{"compound": "In5Ga3Se5S3", "space_group": "P3m1, no. 156", "system": "substitutional P on the S site (site 1 of 3), substitution level 1/9", "method": "r2SCAN+D3(BJ)", "remark": "doubtful", "total spin magnetic moment of the cell [Bohr magnetons]": 0.125, "largest local spin magnetic moment μ_spin [Bohr magnetons]": 0.045}
{"compound": "La2Zn5Al3", "space_group": "P-4m2", "system": "neutral He interstitial, 30-atom cell", "method": "GGA-PBEsol", "electronic DOS in a window of about ±0.4 eV centered on the Fermi energy [states/eV per atom]": 0.388}
{"compound": "AgHg2GaTe4", "space_group": "I-42m, no. 121", "system": "substitutional Sb on the Te site, substitution level 1/16", "method": "r²SCAN", "ΔE_sub [eV]": 1.02}
{"compound": "CsK2At3(10-10)", "space_group": "P-3m1, no. 164", "system": "18.1 Å thick film", "method": "r²SCAN", "γ_surf [J/m2]": 0.26}
{"compound": "L12 TaIr3", "measured": "a = 3.889 Å (diffraction), density = 20.6 g/cm³ (approximate)", "method": "r²SCAN", "cell parameter a [Å]": 3.905, "ρ [g/cm^3]": 21.13, "mean NN distance [Å]": 2.761, "average bond length from Ta to its 12 closest atoms [Å]": 2.761}
{"compound": "Ga2S2Te", "space_group": "I41md, no. 109", "system": "substitutional As on the Te site, substitution level 1/6", "method": "PBEsol+D3(BJ)", "total spin magnetic moment of the cell [Bohr magnetons]": 1, "largest local spin magnetic moment μ_spin [Bohr magnetons]": 0.296}
{"compound": "Ta4AlC3 MAX phase", "method": "OFR2", "electronic DOS in a window of about ±0.4 eV centered on the Fermi energy [states/eV per atom]": 0.312}
{"compound": "Mg3Y3AgCuZn", "space_group": "P-6, no. 174", "system": "neutral antisite Ag on the Y sublattice, 27-atom supercell, referenced to the pure elements", "method": "DFT-LDA", "remark": "doubtful: it includes the strain energy of another functional's geometry", "energy of formation [eV]": 1.45}
{"compound": "ScHfCo2(110)", "space_group": "P4/mmm, no. 123", "system": "6.6 Å thick film", "method": "r²SCAN", "mean NN distance [Å]": 2.645, "film thickness t from the outermost nuclear positions [Å]": 4.509, "minimum nearest-neighbour distance [Å]": 2.585}
{"compound": "Sc4Pt2AgZn", "space_group": "R-3m", "method": "GGA-PBEsol", "electronic DOS in a window of about ±0.4 eV centered on the Fermi energy [states/eV per atom]": 0.687}
{"compound": "Ag3Sn", "space_group": "Pm-3m, no. 221", "method": "vdW-DF-C09", "remark": "doubtful", "electronic DOS in a window of about ±0.4 eV centered on the Fermi energy [states/eV per atom]": 0.281}
{"compound": "Mg4NiO5", "space_group": "C2/m, no. 12", "system": "substitutional Fe on the Ni site, substitution level 1/5", "method": "HSE", "remark": "doubtful", "calculated maximum gap around the Fermi energy [eV]": 3.308}